First-principles data

compound & symmetry & case & theory & remark & result & experimental value \\
\hline
ordered Na$_{0.5}$Li$_{0.5}$TaO$_{3}$ & R3, rhombohedral & - & HSE06 & - & theoretical largest gap near E$_{F}$ 4.800 eV; theoretical HOMO-LUMO gap 4.800 eV & - \\
ZrTiN2I2 & Pmm2 & Se substituting for I (3-fold site), 1 in 8 & PBE+D3(BJ) & - & theoretical largest gap near E$_{F}$ 0.461 eV; theoretical HOMO-LUMO gap 0.000 eV & - \\
ordered Ga$_{1.5}$Al$_{0.5}$O$_{3}$ & Cm, monoclinic & - & r2SCAN & - & theoretical largest gap near E$_{F}$ 3.407 eV; theoretical HOMO-LUMO gap 3.407 eV & Ga1.5Al0.5O3 (alloy, monoclinic beta, C2/m): band gap 5.15 eV (film, XPS energy loss onset) \\
ordered Si$_{0.5}$Ge$_{0.5}$ & P1, triclinic & neutral O interstitial, periodic cell with 32 atoms & HSE03 & - & theoretical largest gap near E$_{F}$ 1.006 eV; theoretical HOMO-LUMO gap 1.006 eV & Si0.5Ge0.5 (alloy, amorphous): optical gap 1.45 eV (film, hydrogenated a-Si,Ge:H, about 50 at.% Ge, glow discharge, Tauc plot) \\
InGa$_{2}$N$_{3}$ & P6$_{3}$mc, hexagonal & - & RPBE & - & theoretical largest gap near E$_{F}$ 0.784 eV; theoretical HOMO-LUMO gap 0.784 eV & - \\
BiSb3STe5 & Cm & - & PBE+D3 & - & theoretical largest gap near E$_{F}$ 0.256 eV; theoretical HOMO-LUMO gap 0.256 eV & - \\
wurtzite BeTe & P63mc & As substituting for Te, 1 in 18 & RPBE & - & theoretical largest gap near E$_{F}$ 2.154 eV; theoretical HOMO-LUMO gap 0.000 eV & undoped BeTe (zinc blende, F-43m): band gap 2.8 eV (300 K, indirect, optical reflection) \\
Pb$_{3}$CdSe$_{2}$Te$_{2}$ & R$\bar{3}$m, rhombohedral & - & PBE0 & - & theoretical largest gap near E$_{F}$ 1.518 eV; theoretical HOMO-LUMO gap 1.518 eV & - \\
ordered Si$_{0.25}$Ge$_{0.75}$O$_{2}$ & Immm, orthorhombic & neutral O vacancy defect (site 1 of 3), periodic cell with 36 atoms & HSE06@PBE & - & theoretical largest gap near E$_{F}$ 2.651 eV; theoretical HOMO-LUMO gap 2.651 eV & - \\
Hf3ZrO8 & Amm2 & - & HSE06@PBE & - & theoretical largest gap near E$_{F}$ 6.371 eV; theoretical HOMO-LUMO gap 6.371 eV & - \\
GeSi$_{5}$ & I$\bar{4}$m2, tetragonal & B at the Si position (site 1 of 3), sublattice concentration 1/25 & LDA & doubtful: the k-points may have missed a band edge, or a crossing of bands & theoretical largest gap near E$_{F}$ 0.375 eV & - \\
Pb$_{3}$ZrTi$_{2}$O$_{9}$ & Cmm2, orthorhombic & neutral Zr-on-Ti antisite defect, periodic cell with 30 atoms & PBEsol & - & theoretical largest gap near E$_{F}$ 2.208 eV; theoretical HOMO-LUMO gap 2.208 eV & - \\
H4PF & P63mc & - & PBEsol0 & - & theoretical largest gap near E$_{F}$ 7.185 eV; theoretical HOMO-LUMO gap 7.185 eV & - \\
ordered Si$_{0.5}$Ge$_{0.375}$Sn$_{0.125}$ & R3m, rhombohedral & neutral Si-on-Ge antisite defect (site 2 of 3), periodic cell with 32 atoms & RPBE & - & theoretical largest gap near E$_{F}$ 0.245 eV; theoretical HOMO-LUMO gap 0.245 eV & - \\
gamma-SnF$_{2}$ & P4$_{1}$2$_{1}$2, tetragonal & Sb at the Sn position, sublattice concentration 1/8 & PBE0@PBE & - & theoretical largest gap near E$_{F}$ 2.228 eV; theoretical HOMO-LUMO gap 1.907 eV; total spin moment per cell 1 μ_B; highest spin magnetic moment among all atomic sites 0.265 μ_B & - \\
Mg$_{2}$ZnO$_{3}$ & P$\bar{3}$m1, trigonal & +3% biaxial strain in the (0001) plane ({111} of the parent cubic lattice) & HSE03 & - & theoretical largest gap near E$_{F}$ 4.357 eV; theoretical HOMO-LUMO gap 4.357 eV & - \\